First-principles data

manganous ferrite (space group Fd-3m, no. 227) | PW91 | density of states within about 0.4 eV of the Fermi level: 0.702 states/eV per atom | spin polarisation near the Fermi level: -68.25 % | largest spin moment on one atom: 3.816 μB; vs experiment: ordered moment = 4.6 μB (spinel, powder, for Mn, 4.2 K, mean over tetrahedral A site, about 81% Mn, rest Fe, neutron diffraction)
NbCo2 (space group Fd-3m), neutral Co vacancy, 24-atom cell, Co-rich | PET-OMat-S (machine-learned potential) | formation energy: 1.83 eV
MnBiSbTe4 (space group R3m, no. 160), two-dimensional crystal, 2-layer slab | PBE+D3(BJ) | ionization energy: 4.38 eV
ordered Mo0.25W0.75Se3 (space group P4, no. 75) | GFN1-xTB (tight binding) | hole mass (harmonic mean over directions): 0.810 m_e | highest zone-centre vibration of the computed cell: 392.3 cm⁻¹
boron monoarsenide (space group P63/mmc, no. 194), two-dimensional crystal, 3-layer slab | HSEsol | ionization energy: 5.31 eV
MoVS3Te (space group Pm, no. 6), two-dimensional crystal, 2-layer slab | DFT-r2SCAN | density of states within about 0.2 eV of the Fermi level: 0.364 states/eV per atom | spin polarisation near the Fermi level: -52.25 % | largest spin moment on one atom: 0.899 μB
Hg2ZnTe3 (space group C2, no. 5), Cd atom occupying a Hg lattice site (Cd_Hg), 1 in every 8 substituted | DFT-PBEsol (remark: doubtful: it includes the strain energy of another functional's geometry) | substitution energy: -0.43 eV
ordered NbAs0.5P0.5 (space group Imm2, no. 44), (010) surface, 3.4 Å slab | DFT-PBE | electron affinity: 4.73 eV
MnCoP (space group Pnma, no. 62), (010) surface, 6.9 Å slab | WC (remark: doubtful: it includes the strain energy of another functional's geometry) | surface energy: 2.64 J/m²
PbFCl-type lanthanum oxide chloride, (100) surface, 8.3 Å slab | PBE+D3(BJ) | electron affinity: 1.56 eV
Ag2GeS3 (space group Cmc21, no. 36) | PBE0 | calculated band gap: 2.22 eV; vs experiment: optical gap = 2.04 eV (extrapolated as for an indirect gap, at an unstated temperature, by diffuse reflectance, on a polycrystalline sample)
Cd2GeSiO6 (space group R3) | SevenNet-0 (machine-learned potential) | elastic constant C44: 26.03 GPa | highest zone-centre vibration of the computed cell: 700.7 cm⁻¹ | Poisson's ratio (Hill average): 0.360 | longitudinal speed of sound in a polycrystal: 5.872 km/s | transverse speed of sound in a polycrystal: 2.745 km/s | elastic Debye temperature: 410.4 K
cadmium tin diarsenide (space group R-3m, no. 166), Ga atom occupying a Sn lattice site (Ga_Sn), 1 in every 7 substituted | DFT-PBEsol | substitution energy: 0.21 eV
ordered AlSe0.5S0.5 (space group R3m, no. 160) | DFT-HSE06 | calculated widest gap near the Fermi level: 1.975 eV | calculated gap between filled and empty levels: 1.975 eV
rock-salt nickelous oxide, Li atom occupying a Ni lattice site (Li_Ni), 25% Li doping | DFT (LDA) (remark: not the ground state) | density of states within about 0.4 eV of the Fermi level: 0.762 states/eV per atom | net spin moment of the cell: 0.000 μB | largest spin moment on one atom: 0.000 μB
CoNiAl2 (space group P4/mmm, no. 123), (110) surface, 8.0 Å slab | DFT-PBEsol | work function: 4.89 eV